formula  space group  case  method  remark  result  observed
Na3LuCl6  #146  -  HSE06  -  volume 26.2 Å^3/atom  -
Ni2Ge  #194  +1% biaxial strain parallel to (11-20)  LDA  without LO-TO splitting  top zone-centre optical mode 313 cm^-1  -
Cu2HgSiSe4  I-42m  -  HSE06  -  volume 22.8 Å^3/atom  -
Cd2I3Cl3  C2  -  AM05  -  electron effective mass m* 1.20 m_0  -
ordered Zn0.75Cd0.25  #221  -  N12-SX  doubtful  average Fermi velocity 14.79 10⁵ m/s  -
AgNCO  #11  -  rVV10  without LO-TO splitting  top zone-centre optical mode 2193 cm^-1  highest zone-centre phonon 2152 cm⁻¹ (powder, FT-IR absorption)
Cs3NaMoWO8  P3m1  -  DD-RSH-CAM  -  calculated direct gap Eg,dir 8.990 eV  -
TeAsI  #156  -  PET-MAD-S 1.6+D3(BJ) (machine-learned potential)  -  volume 32.0 Å^3/atom  -
W2C3  P63/mmc  -  rVV10  -  calculated bandgap 0.00 eV  -
Ca2Zn3CdSe4Te2  P1  -  DD-RSH-CAM+SOC  -  calculated bandgap 2.27 eV  -
wurtzite BP  #186  -2.4% [0001] uniaxial strain  HISS  -  calculated bandgap 2.05 eV  unstrained BP (F-43m): band gap 2.1 eV
Zr2Ir  #140  [100], [001] shear strain component = +4.5%  LDA  -  density of states N(E) averaged over approximately EF ± 0.2 eV 1.194 states/eV per atom; E_strained − E_unstrained 3.976 meV per atom; shearing stress 1.440 GPa  -
CaAg2Zn2  #139  -  PBEsol  -  formation energy per atom -0.20 eV atom⁻¹  -
Pb6S2SeTe3  #12  -  mBEEF  doubtful: it includes the strain energy of another functional's geometry  formation energy per atom -0.46 eV atom⁻¹  -
MnFe2Co3  #123  +1.2% biaxial strain parallel to (110)  r2SCAN  -  density of states N(E) averaged over approximately EF ± 0.2 eV 0.209 states/eV per atom; electron spin polarization in an energy window around EF 38.85 %; largest atomic spin magnetic moment 3.415 μB; E_strained − E_unstrained 4.323 meV per atom; half-trace of the in-plane stress tensor (compression negative) 4.890 GPa  -
B2 FeSi  -  +1% biaxial strain parallel to (110)  r2SCAN  -  volume 10.3 Å^3/atom  -
ordered GeSe0.75S0.25  #8  -  PBEsol  without LO-TO splitting  top zone-centre optical mode 311 cm^-1  -
In  #139  -  r2SCAN  -  in-plane ρλ product 7.484 10⁻¹⁶ Ω m²; ρλ along the c-axis 7.144 10⁻¹⁶ Ω m²  -
BaRhAl2  #166  -  PBEsol  without LO-TO splitting  top zone-centre optical mode 357 cm^-1  -
MgSbTe2Br  #12  -  LDA (VWN)  -  calculated direct gap Eg,dir 1.121 eV  -
ordered W1.5Mo3.5Ta  #71  -  PBEsol  -  speed of sound (longitudinal, polycrystalline) 5.729 km/s; isotropic aggregate VS 3.083 km/s; Debye temperature (elastic) 409.0 K  -
BaLaCu2Sn2  #164  -  PBEsol  -  ρ_calc 6.806 g cm⁻³; average distance from each atom to its closest neighbor 2.926 Å; a 4.680 Å; lattice constant c 8.243 Å; mean bond length between the Cu site and its 3 nearest neighbours 2.707 Å  -
Ta2AlC MAX phase  P63/mmc  -  SevenNet-0 (machine-learned potential)  -  lowest optical phonon frequency at Γ (imaginary shown as negative) 37.82 cm^-1  -
Sc2TiN3  Immm  -  HSE06  -  density of states N(E) averaged over approximately EF ± 0.2 eV 0.188 states/eV per atom  -